First-principles data

formula & symmetry & case & theory & result & experiment \\
\hline
Al$_{6}$P$_{2}$AsSb$_{3}$ & #156 & on the lattice of Ga6P2AsSb3 & HISS+SOC & calculated smallest direct gap 1.229 eV & - \\
Rb$_{5}$AgSOTe & #99 & - & GW (G₀W₀@HSE06) & calculated smallest direct gap 3.341 eV & - \\
LiZnPO4 & I-4 & - & HSE06 hybrid DFT & calculated smallest direct gap 7.167 eV & - \\
ZrSn$_{2}$S$_{3}$Se$_{3}$ & #156 & on the lattice of ZrPt2S3Se3 & M06-SX & calculated smallest direct gap 1.865 eV & - \\
Pb$_{3}$Nb$_{2}$O$_{8}$ & #166 & - & GW (G₀W₀@HSE06) & calculated smallest direct gap 4.606 eV & - \\
MgMoN2 & P63/mmc & +3% biaxial strain in the (0001) plane, other dimensions held & HSE12 & calculated smallest direct gap 2.384 eV & - \\
C3IN & P21/m & - & DD-r²SCANH & calculated smallest direct gap 5.641 eV & - \\
SrCdF$_{4}$ & #88 & on the lattice of SrZnF4 & HISS & calculated smallest direct gap 7.694 eV & - \\
cubic KTO & - & +1.8% shear strain between [001] and [110] & DFT (PBEsol) & calculated smallest direct gap 2.680 eV & unstrained KTaO3 (Pm-3m): smallest direct gap = 4.35 eV (single crystal, spectroscopic ellipsometry) \\
PbGaAlSe$_{4}$ & #125 & on the lattice of PbGaAlS4 & HSE06 hybrid DFT & calculated smallest direct gap 2.160 eV & - \\
YCuW2O8 & P-1 & - & DSH & calculated smallest direct gap 3.512 eV & - \\
H$_{3}$SBr & #160 & -3% uniaxial strain along [1-100] & HSE06+D3 & calculated smallest direct gap 5.779 eV; energy relative to the unstrained cell 0.694 meV/atom; uniaxial stress, positive in tension -0.477 GPa & - \\
B-type scandia & #12 & +0.75% uniaxial strain along [001] & rMS-RPBEl & calculated smallest direct gap 4.196 eV & unstrained Sc2O3 (Ia-3): band gap = 6.0 eV (approximate) \\
Cu$_{2}$AlBSe$_{4}$ & #82 & +1.5% uniaxial strain along [001] & HSEsol & calculated smallest direct gap 2.669 eV; energy relative to the unstrained cell 0.957 meV/atom; uniaxial stress, positive in tension 1.106 GPa & - \\
BaCO3 & R3m & +0.5% biaxial strain in the (0001) plane & rev-vdW-DF2 & calculated smallest direct gap 4.844 eV & - \\
InGa$_{2}$BN$_{4}$ & #160 & - & evGW0@r²SCAN & calculated smallest direct gap 2.018 eV & - \\
CsICl$_{6}$ & #166 & - & DFT (PBEsol) & calculated smallest direct gap 2.167 eV & - \\
CsNaCdS$_{2}$ & #119 & - & DFT (PBEsol) & calculated smallest direct gap 1.684 eV & - \\
In3Al2P4Sb & Imm2 & - & MS1 & calculated smallest direct gap 0.988 eV & - \\
Pb6STe5 & C2/m & - & HSE06 hybrid DFT & calculated smallest direct gap 1.024 eV & - \\
CsKWO$_{2}$F$_{4}$ & #8 & +3% biaxial strain in the (001) plane, other dimensions held & RS-DDH & calculated smallest direct gap 7.121 eV & - \\
KScSe2 & P-3m1 & - & DD-r²SCANH & calculated smallest direct gap 3.318 eV & - \\
GeSiC2 & P-4m2 & at 2.5 GPa & r2SCAN meta-GGA & calculated smallest direct gap 2.166 eV & - \\
TaIrSi & F-43m & -3% uniaxial strain along [111] & HSE06 hybrid DFT & calculated smallest direct gap 2.087 eV; energy relative to the unstrained cell 16.23 meV/atom; uniaxial stress, positive in tension -9.957 GPa & - \\
Na$_{2}$CdGeTe$_{2}$Se$_{2}$ & #5 & on the lattice of Ag2CdGeTe2Se2 & PBE0 & calculated smallest direct gap 2.403 eV & - \\
MgHg$_{2}$Zn$_{2}$Te$_{5}$ & #160 & - & HSE06 hybrid DFT & calculated smallest direct gap 1.057 eV & - \\
BaSrCa$_{2}$O$_{2}$Se$_{2}$ & #156 & on the lattice of BaSrCa2O2S2 & HSE06 hybrid DFT & calculated smallest direct gap 3.826 eV & - \\
β-arsenic tritelluride & #166 & +0.8% biaxial strain in the (0001) plane & BEEF-vdW & calculated smallest direct gap 0.229 eV & unstrained As2Te3 (monoclinic, C2/m): band gap = 1.0 eV (0 K) \\
BaGeAs$_{2}$O$_{8}$ & #12 & -1% biaxial strain in the (001) plane & DD-r²SCANH & calculated smallest direct gap 7.213 eV & - \\
SnGeSSe & #160 & +4.5% biaxial strain in the (0001) plane, other dimensions held & r²SCAN0 & calculated smallest direct gap 1.610 eV & - \\
ordered Mg$_{0.5}$Zn$_{0.5}$Se & #160 & - & vdW-DF3-opt1 & calculated smallest direct gap 1.494 eV & - \\
ordered GeS$_{0.5}$Te$_{0.5}$ & #8 & +0.5% biaxial strain in the (100) plane & B3PW91 & calculated smallest direct gap 1.308 eV & - \\